Na$_3$ErCl$_6$ (space group P2$_1$/c) was studied in PET-OMat corrected by r2SCAN+rVV10, by classical dynamics, where its log10 of the Na tracer diffusion coefficient (or its upper bound) at 600 K with 2% Na vacancies, from MD with a DFT-corrected potential equals -7.06 cm²/s and its base-10 logarithm of the partial ionic conductivity of sodium at 600 K with 2% of Na sites unoccupied (value or upper bound) equals -2.37 log₁₀ of S/cm.

$\mathrm{H_{i}}$ in BaMg$_2$Sb$_2$ (space group Pnma) was studied in r2SCAN, against HSE06's band edges, where its donor energy level below the bottom of the conduction band equals 0.83 eV, its interstitial hydrogen acceptor energy E$_A$ − E$_V$ equals 0.47 eV and its distance of the deepest charge transition level from the closer band edge equals 0.47 eV.

LiAlTiO$_4$ (space group P4$_1$22) was studied in HSE06 hybrid DFT, where its calculated smallest direct band-gap energy E$_g$,dir equals 4.75 eV.

Within r2SCAN meta-GGA, the (103) surface of CaCu2Si2 (space group I4/mmm) is found to have a WF of 3.92 eV.

LaFe$_2$P$_2$ (space group I4/mmm) was studied in r2SCAN meta-GGA, where its E$_{form}$ equals -0.92 eV per atom.

A (111)-oriented surface of Ca$_2$RuPd (space group Fm$\bar{3}$m) was studied in r2SCAN+rVV10, where its γ$_{surf}$ equals 1.02 J/m².

TiReCoSi (space group F$\bar{4}$3m) was studied in r2SCAN meta-GGA, where its V/N equals 12.8 A^3/atom.

Within r2SCAN+rVV10, GdBrCl$_2$ (space group Cm) is found to have a D$_{calc}$ of 3.91 g/cm^3, an energy relative to competing phases of 56 meV per atom and a cohesive energy of the solid of 4.54 eV per atom.

spodumene (LiAlSi$_2$O$_6$) was studied in r2SCAN meta-GGA, where its electronic contribution to the dielectric constant from r2SCAN equals 2.76.

Within r2SCAN meta-GGA, HoSF (space group P4/nmm) is found to have a D$_{calc}$ of 7.52 g/cm^3 and an energy relative to competing phases of -9 meV per atom. As measured, it has a density of 7.46 g/cm³ (tetragonal PbFCl type, X-ray density).

Within PBEsol, InP: InP with 2 C and 2 O added, and 1 In and 1 P removed, in charge state −2, structure 640860 is found to have a total energy change from the initial state of -0.23 eV.

Within r2SCAN+rVV10, KIO$_3$ (space group P2$_1$3) is found to have a V/N of 19.1 A^3/atom. Experiment gives KIO3 (P1) a volume of 17.76 Å³/atom (diffraction).

Within PBEsol, Si: the Si(001) surface with 1 C, 2 Ge and 1 H added, structure 880b75 is found to have a total energy change from the initial state of -1.92 eV.

GaHf2N3 (space group P21/m) was studied in r2SCAN meta-GGA, where its V/N equals 15.4 A^3/atom.

Within r2SCAN meta-GGA, GaN: the GaN(10−10) surface with 2 Cl and 1 H added, structure d99123 is found to have a total energy change from the initial state of -0.27 eV.

Within HSE (33% exact exchange) with PBEsol spin-orbit shift, P-doped ZnTe (10^19.1 cm⁻³) grown at 1000 °C with an anion share of 0.27 is found to have a thermal ionisation energy of the acceptor of 0.0447 eV.